At the DFT-PBEsol level, monoclinic In₂Ag₃Ge₂ (indium silver germanide) (C2/m, No. 12) (remark: doubtful: it includes the strain energy of another functional's geometry) shows a formation enthalpy of 0.12 eV/atom.
At the PW91 level, tetragonal SrAl₄ intermetallic (I4/mmm, No. 139) (+3% (110) biaxial strain, out-of-plane dimension fixed) shows a calculated band gap of 0.00 eV.
According to DFT (LDA), Zr6NiTe2 (P-62m) (+3.6% biaxial strain in the (0001) plane) has a calculated band gap of 0.00 eV.
According to revPBE, trigonal YAlN₂ (yttrium aluminum nitride) (P3m1, No. 156) (remark: without LO-TO splitting) has an ω_max(Γ) of 689 cm-1.
According to PET-OMat-S (machine-learned potential), tetragonal GdRu₂Si₂ (gadolinium ruthenium silicide) (I4/mmm, No. 139) has a V/N of 17.0 A^3/atom.
According to CHGNet 0.3.0 (machine-learned potential), a two-dimensional (2D) nanosheet of BiInSe₃ (bismuth indium selenide) (in-plane ε_xx = ε_yy = -0.8%) has a ΔE vs. the undeformed cell of 0.270 meV atom⁻¹ and a mean in-plane 2D stress (positive = tensile) of -0.208 N/m.
According to DFT-r2SCAN, orthorhombic ScTaGe₄ (scandium tantalum germanide) (F222, No. 22) has an electronic density of states near the Fermi level (within about 0.2 eV) of 0.325 states/eV per atom.
At the EAM (force field) level, orthorhombic Ti₂TaMo₃ intermetallic (Cmmm, No. 65) shows a V/N of 16.6 A^3/atom.
At the DFT-PBE level, tetragonal LiAlSn₂P₄ (lithium aluminum tin phosphide) (I4̄, No. 82) (at a pressure of 1.5 GPa) shows a V/N of 22.9 A^3/atom.
According to HSE06@PBE, orthorhombic SnSiO₄ (F222, No. 22) (-3% (001) biaxial strain, out-of-plane dimension fixed) has a calculated smallest valence-to-conduction band gap at the same k-point of 4.221 eV.
According to PBE0, trigonal MgMnTe₂ (magnesium manganese telluride) (P3m1, No. 156) (at the lattice parameters of MgZnTe₂) has a magnetization M of 1.25 Bohr magnetons per atom.
At the DFT-PBE level, monoclinic YSc₄InN₆ (yttrium scandium indium nitride) (C2, No. 5) shows a hole effective mass m_h* harmonically averaged over directions of 0.455 mₑ, a Hill-averaged shear modulus G_H of 124.8 GPa and a VRH Young's modulus of 304.7 GPa.
According to DFT (LDA), tetragonal Ni₂Cu₂N (nickel copper nitride) (P4/mmm, No. 123) has a magnetization M of 0.02 Bohr magnetons per atom.
According to B3LYP, t-zirconium dioxide (+3% (110) biaxial strain, out-of-plane dimension fixed) has a calculated smallest valence-to-conduction band gap at the same k-point of 5.897 eV. Experiment gives ZrO2 (tetragonal, P42/nmc) a smallest direct gap of 5.87 eV (film, nanostructure, 5 nm layers in Al2O3 nanolaminate, Al2O3 absorption subtracted, optical transmission and reflection).
At the revPBE level, monoclinic NiSbSe₄ (P2/m, No. 10) (+2.25% biaxial strain parallel to (001)) shows a V/N of 23.8 A^3/atom.
According to DFT (LDA), cubic CuRh₂O₄ has a calculated band gap of 0.00 eV.
At the DFT-PBEsol level, Sr2HfTiO6 (P4mm) (+3% biaxial strain in the (001) plane) shows a unit cell dimension a of 5.793 Å, a lattice parameter c of 4.010 Å, a density of 6.139 g/cm3, a mean distance to the closest neighbouring atom of 2.109 Å, a distance from strontium to the closest atom in its first coordination shell of 2.739 Å and a longest Sr bond length in the first coordination shell of 3.001 Å.
According to CHGNet 0.3.0 (machine-learned potential), double perovskite barium magnesium tungstate (-1.6% biaxial strain parallel to (001)) has a V/N of 13.8 A^3/atom. Experimentally, unstrained Ba2MgWO6 (Fm-3m) has a volume of 13.35 Å³/atom (diffraction).
According to DFT-PBE, Cr5NiTe6 (P-3m1) has an electronic density of states near the Fermi level (within about 0.4 eV) of 0.592 states/eV per atom, a DOS spin polarization near E_F of 48.31 % and a largest local magnetic moment (spin contribution) of 3.358 μ_B.
According to DFT-PBEsol, hexagonal AgCu₂Sn intermetallic (P6̄m2, No. 187) has a V/N of 16.2 A^3/atom.
According to DFT-r2SCAN, Mg2SeTe (R3m) has a V/N of 29.9 A^3/atom.
At the DFT-PBE level, hexagonal cobalt(II) telluride (CoTe) (P6₃/mmc, No. 194) (remark: without LO-TO splitting) shows an ω_max(Γ) of 221 cm-1.
At the DFT-PBEsol level, monoclinic TiV₂NbO₈ (titanium vanadium niobium oxide) (Pm, No. 6) (+2% (010) biaxial strain, out-of-plane dimension fixed) shows a mean distance to the closest neighbouring atom of 1.864 Å, a distance from vanadium to the closest atom in its first coordination shell of 1.774 Å and a longest V bond length in the first coordination shell of 2.000 Å.
At the MACE-MPA-0 (machine-learned potential) level, RuCo3Si4 (R3) (+2% biaxial strain in the (0001) plane) shows a V/N of 11.7 A^3/atom.